{"compound": "cubic TaKO3", "system": "+0.8% (001) biaxial strain", "method": "PBEsol", "mean atomic volume [A^3/atom]": 13, "measured": "unstrained TaKO3 (Pm-3m): volume = 12.69 Å³/atom (298 K, diffraction)"}
{"compound": "GeSi2", "space_group": "I-4m2, #119", "system": "uniaxial strain ε = +2% along [001]", "method": "PET-OMAD-S (machine-learned potential)", "mean atomic volume [A^3/atom]": 21}
{"compound": "ZrHfGe2O8", "space_group": "C2/m, #12", "system": "uniaxial strain ε = +1.5% along [010]", "method": "r²SCAN", "calculated band gap [eV]": 1.9}
{"compound": "ReWO6", "system": "2D sheet, strained +2.4% along both in-plane axes", "method": "PBE", "calculated band gap [eV]": 0.0}